Li3Sr3Cd [Imm2]
functional: G₀W₀@r²SCAN
G0W0 electron lifetime at 2 eV: 2.41 fs
G0W0 electron inelastic mean free path at 2 eV: 0.9 nm
G0W0 electron inelastic mean free path at 5 eV: 0.3 nm
G0W0 hole lifetime at 2 eV: 1.6 fs
hole λ_inel (2 eV, G₀W₀): 0.7 nm

La3Al11 [Immm]
functional: r²SCAN, at 300 K with vibrations
vibrationally corrected r²SCAN volume at 300 K: 21.30 Å³/atom

Y2SnSe [I41/amd]
functional: Boltzmann equation in the hybrid HSE06
HSE06 BTE fraction of phonon thermal conductivity arising from intermode tunneling at 300 K: 2.46 %
avg. phonon linewidth/frequency (300 K, BTE, HSE06): 0.79 %

Li2BaSnTe4 [I-42m]
functional: r²SCAN+rVV10
net magnetization: 0.00 Bohr magnetons per atom

TbSCl [P21/c]
functional: r²SCAN+rVV10
crystal density: 5.12 g cm⁻³
energy above the lowest-energy combination of other phases: 0 meV per atom

Ba2PbCeO6 [P21/c], element: O
functional: BSE on r²SCAN
BSE depth of the lowest-energy O K-edge XAS peak below the CBM: 0.8 eV
O K-edge XLD: 1.50 Mb

Cu2HgGeTe4 [I-4]
functional: r²SCAN+rVV10
G-modulus: 22 GPa
Young's modulus of elasticity: 58 GPa

Cr2B3(1 3 1) surface [Cmcm], without spin polarization
functional: DFT-LDA
work function: 5.33 eV

Sc4Pt3Al16(1 1 3) surface [P4/mmm]
functional: r2SCAN meta-GGA
surface formation energy: 1.41 J m⁻²

SrYScTe4 [P2/m]
functional: r²SCAN+rVV10
highest AO figure of merit for longitudinal acoustic waves: 65.37 10⁻¹⁵ s³/kg
Brillouin figure (n⁷p²/ρv)_max: 2121 10⁻⁹ m² s/kg
pressure dependence of the mean index of refraction d⟨n⟩/dP: 38.49 10⁻³ per GPa
stress-optical constant C_max: 27.31 per TPa

Sc2SiSe [R-3m], gap: HSE06, wavelength: 193, period: 100, width: 30, height: 150
functional: an index that was given by hand
remark: with an index that was given by hand
ER of the wire-grid polarizer (WGP) at 193 nm: 19.1 dB
WGP transmittance at 193 nm: 29 %
film RI at 193 nm: 1.56
film extinction coefficient at 193 nm: 1.98

VCo2Ni [R-3m]
functional: DFT (PBEsol)
remark: the magnetic order is undecided
highest magnetic moment on any atom: 0.39 μB
volume magnetization μ0M: 0.18 T
absolute spin polarisation at the Fermi level: 5 %

Sc3CuSi2 [Pnma]
functional: r²SCAN+rVV10
net magnetization: 0.00 Bohr magnetons per atom

orthorhombic MgSiN2, temperature: 300, mass of: Si, mass: 72.6
functional: Boltzmann equation in the hybrid HSE06, with Si's mass set to 72.6
HSE06 Boltzmann-transport mean phonon thermal conductivity at 300 K with mass substitution on one element: 62.66 W/m·K
largest principal value of the HSE06 BTE lattice thermal conductivity tensor at 300 K after mass substitution on one element: 65.78 W/m·K
lattice thermal conductivity along the least conductive direction at 300 K (BTE, HSE06, atomic mass of one element changed): 57.40 W/m·K
lattice thermal conductivity anisotropy ratio κ_max/κ_min at 300 K (BTE, HSE06, one element's mass changed): 1.15
mean lattice thermal conductivity κl at 300 K from HSE06 Boltzmann transport, with all elements monoisotopic and one assigned a different mass: 65.48 W/m·K
average phonon linewidth-to-frequency ratio at 300 K from the HSE06 Boltzmann transport equation with the mass of one element altered: 0.49 %

Cs2LiNbSe4 [Fddd]
functional: r²SCAN+rVV10 with independent particles and HSE06's gap, at long wavelengths
Δn(ω→0) in the IPA: 0.067
zero-frequency IPA refractive index n(0): 2.16

HgGa4Sb4Te [R3m]
functional: HSE06 hybrid DFT
calculated smallest direct gap: 0.57 eV

CrVO4 [C2/m]
functional: r²SCAN+U
G-modulus: 59 GPa
Young's modulus of elasticity: 158 GPa

CdAuO2 [P-1]
functional: HSEsol
static dielectric constant: 10.2

HgZn2Se3 [Imm2]
functional: HSE06 hybrid DFT
calculated band gap Eg: 1.36 eV

Hf3CSb [Pm-3m]
functional: r2SCAN meta-GGA
crystal density: 12.16 g cm⁻³
energy above the lowest-energy combination of other phases: 399 meV per atom
E_coh: 6.24 eV per atom
total DOS at the Fermi energy: 0.81 per eV per atom

fluorite-type PtGa2(2 1 1) surface
functional: r2SCAN meta-GGA
surface formation energy: 1.23 J m⁻²

Y3InS6 [Cmc21]
functional: r2SCAN meta-GGA
formation energy from the elements: -1.99 eV per atom

alpha-Ga4GeO8 [C2/m]
functional: HSE06 hybrid DFT
calculated smallest direct gap: 4.27 eV
crystal density: 5.64 g cm⁻³
energy above the lowest-energy combination of other phases: -5 meV per atom

ZnNi2O4 [I41/a], gap: own, wavelength: 248, period: 100, width: 30, height: 150
functional: r²SCAN with the gap of VASP's r²SCAN, with independent particles
film RI at 248 nm: 1.95
film extinction coefficient at 248 nm: 1.46

Cu3NbTe2S2 [Cmm2]
functional: r²SCAN+rVV10
G-modulus: 27 GPa
Young's modulus of elasticity: 68 GPa

Hf2ZrSi2 [P4/mbm]
functional: r2SCAN meta-GGA
fraction of the positive contribution to thermal expansion canceled by modes with negative Grüneisen parameters at 300 K (r2SCAN): 0.00 %
αV/3 at 300 K (r2SCAN, full QHA): 7.4 ppm/°C
average αK_T from 300 to 1000 K calculated with r²SCAN: 3.30 MPa/K

YNbO2(SeO3)2 [P21/c]
functional: AMSET without the carriers' screening of phonons (r²SCAN's bands fitted to HSE06's, with spin-orbit coupling)
S (AMSET, ne = 10¹⁹ cm⁻³, T = 900 K): -554 uV/K
intrinsic electron–polar-phonon scattering rate at 900 K: 637.4 per ps
ratio of POP to total scattering rate for electrons in the pristine crystal at T = 900 K: 71 %

paraelectric SrBi2Ta2O9 [I4/mmm]
functional: HSE06 hybrid DFT
average volume per atom: 13.4 Å³/atom
observed: volume 13.85 Å³/atom (diffraction)

AcSi3 [P63/mmc]
functional: r²SCAN with the coupling to phonons
linear specific heat coefficient at the r2SCAN level: 5.40 mJ/(mol K²)

K3TbCl6 [P21/c]
functional: r2SCAN meta-GGA
dS/dΩ of the strongest Raman line with ω > 50 cm⁻¹: 18.7 10⁻⁹ per cm and steradian
total Raman efficiency S_tot for shifts above 50 cm⁻¹ without LO lines: 93.9 10⁻⁹ per cm and steradian
integrated intensity of the strongest Raman mode normalized to the total spectral area: 20 %
ω_max(Γ) without LO-TO splitting: 267 cm-1

SrRhGe2 [Cmcm], (110) surface
functional: r2SCAN meta-GGA
work function: 2.84 eV

Ca2Pt7InP3 [I-4m2]
functional: r2SCAN meta-GGA
average volume per atom: 17.1 Å³/atom